Within GGA-PBEsol, ThSn (Pm-3m) (remark: without LO-TO splitting) is found to have a highest phonon wavenumber at q = 0 (without LO–TO splitting) of 117 cm-1.
Within GGA-PBE, trigonal Al₂PAs (P3m1) (under biaxial strain of +3% in the (0001) plane) is found to have an atomic volume of 23 Å³ per atom.
Within GGA-PBE, monoclinic GeSi₂N₄ (Pm) (under biaxial strain of -2.4% in the (100) plane) is found to have an average in-plane stress (σ_xx + σ_yy)/2 (tensile > 0) of -10.19 GPa.
orthorhombic Bi₂Al₄O₉ (bismuth aluminum oxide) (Pbam) (under biaxial strain of -1% in the (001) plane) was studied in GGA-PBE, where its calculated direct band gap equals 2.475 eV.
Within PBE+D3(BJ), monoclinic ZrPtS₄ (zirconium platinum sulfide) (P2/m) (under biaxial strain of -1% in the (100) plane) is found to have an electron band mass of 0.42 m_e.
Within vdW-DF-C09, MnSbS3 (R-3) (-1.6% biaxial strain in the (0001) plane) is found to have a magnetic moment per atom of 0.0 μB per atom.
Within PBE+D4, Li3Mg3Ag2 (Amm2) (remark: doubtful: it includes the strain energy of another functional's geometry) is found to have a formation energy per atom of -0.1 eV/atom.
Within SCAN, monoclinic Pb₂LaNbO₆ (lead lanthanum niobium oxide) (C2/m) (fixed Ba₂LaNbO₆ cell) is found to have a calculated E_g of 2.2 eV.
Within PET-OMat-S (machine-learned potential), trigonal TaV₂C₂Si (P3m1) is found to have a min. optical phonon freq. at Γ (imag. as negative) of 66.89 cm-1.
MgHg3ZnTe5 (Imm2) was studied in GGA-PBEsol, where its unit-cell parameter a equals 4.543 Å, its unit cell dimension b equals 4.544 Å, its unit-cell parameter c equals 31.92 Å, its crystal density equals 6.701 g/cm^3, its average nearest-neighbour interatomic distance equals 2.758 Å and its minimum first-shell coordination distance d_min of Zn equals 2.667 Å.
Within GGA-PBEsol, rhombohedral Zr₃CN (R3̄) (under uniaxial strain of -0.8% in the [0001] direction) is found to have an atomic volume of 15 Å³ per atom.
hexagonal intermetallic InSn (P6₃/mmc) (under biaxial strain of -0.5% in the (112̄0) plane) was studied in GGA-PBEsol, where its strain energy per atom equals 0.188 meV/atom and its average in-plane stress (σ_xx + σ_yy)/2 (tensile > 0) equals -0.205 GPa.
hexagonal Ba₃Cr₂SnO₉ (barium chromium tin oxide) (P6₃mc) was studied in PBE+U, where its unit-cell parameter a equals 5.803 Å and its unit-cell parameter c equals 14.21 Å.
Within GGA-PBEsol, orthorhombic monostrontium ruthenate (Cmcm) is found to have an atomic volume of 12 Å³ per atom. Experimentally, SrRuO3 (Pnma) has a volume of 12.08 Å³/atom (diffraction).
Within GGA-PBE, hexagonal KSr₂AsI₂ (P6̄m2) is found to have a K_0 of 22 GPa.
Within PET-OMat-S (machine-learned potential), tetragonal WReO₆ (tungsten rhenium oxide) (P4/mmm) is found to have a K_0 of 226 GPa.
trigonal InAl₂Sb₃ (indium aluminum antimonide) (P3m1) (under uniaxial strain of +1% in the [0001] direction) was studied in PBE+D3, where its atomic volume equals 32 Å³ per atom.
Within PET-OMAD-S (machine-learned potential), tetragonal intermetallic Ti₂PdZn (P4/mmm) (under biaxial strain of -2% in the (001) plane) is found to have a strain energy per atom of 1.565 meV/atom and an average in-plane stress (σ_xx + σ_yy)/2 (tensile > 0) of -0.742 GPa.
monoclinic Cd₄SSeTe₂ (Pm) was studied in PET-OMAD-S (machine-learned potential), where its min. optical phonon freq. at Γ (imag. as negative) equals 24.56 cm-1.
Within r²SCAN+rVV10, orthorhombic InGaNAs (Pmm2) is found to have an electronic density of states near the Fermi level (within about 0.2 eV) of 0.220 states/eV per atom and an average Fermi velocity of 5.154 10⁵ m/s.
Within revPBE+D3(BJ), cubic Ba₃SrTe₄ (barium strontium telluride) (Pm3̄m) (under uniaxial strain of +2% in the [110] direction) is found to have a direction-averaged optical dielectric constant of 6.008 and a polarization-averaged long-wavelength refractive index of 2.451.
cubic VRuSi (vanadium ruthenium silicide) (F4̄3m) was studied in GGA-PBEsol (remark: without LO-TO splitting), where its highest phonon wavenumber at q = 0 (without LO–TO splitting) equals 291 cm-1.
Within GGA-PBEsol, half-Heusler TaFeSb (under biaxial strain of +0.5% in the (001) plane) (remark: without LO-TO splitting) is found to have a highest phonon wavenumber at q = 0 (without LO–TO splitting) of 275 cm-1.
hafnon (hafnium(IV) silicate) (under uniaxial strain of +2.4% in the [100] direction) was studied in optB88-vdW, where its harmonic average of the effective mass of holes over crystal directions equals 2.268 m_e.